NbFeGe (Ima2, No. 46) by PBE => volume 14.6 Å³/atom
CuBiTeCl$_2$ (Cmcm, No. 63) by vdW-DF-cx => volume 24.6 Å³/atom
TiHfCN (I$\bar{4}$m2, No. 119) by MS2 => density of states within about 0.2 eV of the Fermi level 0.290 states/eV per atom
GaSbCl$_3$I$_3$ (P3, No. 143) by PBE+D3(BJ) => bulk modulus 11 GPa
spinel CuV$_2$S$_4$ by HSEsol => magnetic moment 0.43 μB/atom
Pd$_2$GeIn (C222, No. 21), at 2.5 GPa by SCAN => density of states within about 0.2 eV of the Fermi level 0.467 states/eV per atom, mean Fermi velocity 6.015 10⁵ m/s
NbWSi (P$\bar{6}$2m, No. 189) by PBEsol => elastic constant C44 151.7 GPa, Poisson's ratio (Hill average) 0.284, longitudinal speed of sound in a polycrystal 6.088 km/s, transverse speed of sound in a polycrystal 3.343 km/s, elastic Debye temperature 448.1 K
CaZn$_3$O$_4$ (Amm2, No. 38), +1% biaxial strain in the (010) plane by PBEsol => volume 13.7 Å³/atom
Fe$_2$GaSi (P$\bar{6}$m2, No. 187) by PBEsol => magnetic moment 0.74 μB/atom
Co$_2$Al$_5$ (P6$_3$/mmc, No. 194), -3% biaxial strain in the (0001) plane by PBEsol => volume 12.9 Å³/atom [measured: unstrained Co2Al5 (P63/mmc): volume = 13.67 Å³/atom (diffraction)]
Fe5Si3 (P63/mcm), -2.4% biaxial strain in the (0001) plane by PBEsol => density of states within about 0.4 eV of the Fermi level 0.886 states/eV per atom, spin polarisation near the Fermi level -26.04 %, largest spin moment on one atom 1.558 μB, energy relative to the unstrained cell 18.63 meV/atom, mean in-plane stress, positive in tension -11.62 GPa [measured: unstrained Fe5Si3 (Mn5Si3 type, P63/mcm): ordered moment = 1.55 μB (for Fe, other of two inequivalent Fe sites)]
In$_3$Ga$_3$N$_4$As$_2$ (P3m1, No. 156), +1.5% uniaxial strain along [0001] by PBEsol => mean transverse strain -0.449 %